Computed values

1. Ba₃Mg₃(TeO₆)(PO₄)₂ [P321, no. 150]: hybrid DFT (HSE06) theoretical band gap 5.5 eV
2. SiSe [C2/m, no. 12]: DFT (r2SCAN) theoretical band gap 0.0 eV
3. spinel ZnIn2O4 [Fd-3m]: HSEsol theoretical band gap 3.0 eV
4. AgMg2AlSe4 [I-42m]: hybrid DFT (HSE06) theoretical band gap 2.8 eV
5. Mg₂CdSeS₂ [P3m1, no. 156]: hybrid DFT (HSE06) theoretical band gap 1.9 eV
6. 3R-CuGaO₂: hybrid DFT (HSE06) theoretical band gap 2.5 eV; vs measured: band gap 2.55 eV (powder, optical absorption)
7. CaAg₂SiSe₄ [I222, no. 23]: r2SCANh theoretical band gap 1.0 eV
8. CuInCl4 [P-42c]: hybrid DFT (HSE06) theoretical band gap 2.9 eV
9. V₈O [P4₂/mnm, no. 136]: hybrid DFT (HSE06) theoretical band gap 0.0 eV
10. AlSiSe₃ [P3̄1m, no. 162]: hybrid DFT (HSE06) theoretical band gap 2.5 eV
11. Tl₂MgSnTe₄ [I4̄2m, no. 121]: hybrid DFT (HSE06) theoretical band gap 0.9 eV
12. CuInP₂Se₆ [R3̄, no. 148]: HSE06 with spin-orbit coupling theoretical band gap 1.6 eV
13. orthorhombic SnSe [Pnma, no. 62]: an optimally tuned hybrid with spin-orbit coupling theoretical band gap 1.0 eV; vs measured: band gap 0.9 eV (orthorhombic)
14. Ba₅OS₄ [I4, no. 79]: hybrid DFT (HSE06) theoretical band gap 3.2 eV
15. Au₄Mo₅O₁₇ [P1̄, no. 2], no spin: hybrid DFT (HSE06) theoretical band gap 2.3 eV
16. ZnBeTe2 [P-4m2]: an optimally tuned hybrid with spin-orbit coupling theoretical band gap 2.6 eV
17. scheelite-type HfGeO₄: hybrid DFT (HSE06) theoretical band gap 6.2 eV
18. InSn2BrCl4 [I4/mcm]: hybrid DFT (HSE06) theoretical band gap 3.4 eV
19. Li5Cu6(P2O7)4 [P-1]: r2SCAN+U theoretical band gap 0.0 eV
20. Cd2SnSiP4 [I-4], start: r²SCAN: GW (G0W0 from r2SCAN) theoretical band gap 2.0 eV
21. CdSiAsP [Cc, no. 9]: HSE06 with spin-orbit coupling theoretical band gap 1.8 eV
22. Cs₁₂Rb [Im3̄, no. 204]: DFT (r2SCAN) theoretical band gap 0.0 eV
23. CaMg2F6 [C2/m]: DD-r2SCANH theoretical band gap 13.5 eV
24. Ca₃Al₂O₆ [I4/mmm, no. 139]: hybrid DFT (HSE06) theoretical band gap 4.2 eV
25. Zn2SiTe4 [I-42m]: hybrid DFT (HSE06) theoretical band gap 2.2 eV
26. kesterite Cu₂ZnSiTe₄: hybrid DFT (HSE06) theoretical band gap 1.3 eV; vs measured: Cu2ZnSiTe4 (tetragonal, I-42m): band gap 1.47 eV
27. Na₂TiGeO₅ [P4/nmm, no. 129]: G0W0 with spin-orbit coupling theoretical band gap 6.4 eV
28. RbHS₃ [P2₁, no. 4]: hybrid DFT (HSE06) theoretical band gap 3.0 eV
29. HoZnIn₅ [P4/mmm, no. 123]: r2SCAN+rVV10 (remark: 4f levels left out) theoretical band gap 0.0 eV
30. Mg₆SiO₈ [Fm3̄m, no. 225]: DFT (PBEsol) theoretical band gap 4.9 eV
31. ilmenite-type TiSnO₃: r2SCAN+U+rVV10 theoretical band gap 1.3 eV; vs measured: band gap 1.82 eV (powder, diffuse reflectance)
32. Sr₂ZnIrO₆ [I4/m, no. 87]: hybrid DFT (HSE06) theoretical band gap 1.7 eV